Computed values

According to GGA-PBEsol, B2 RhGa in No. 221 has a formation energy per atom of -0.71 eV per atom. Measurements on RhGa (Pm-3m) find a formation enthalpy of -146 kJ/mol (give or take 0.024, by direct synthesis calorimetry).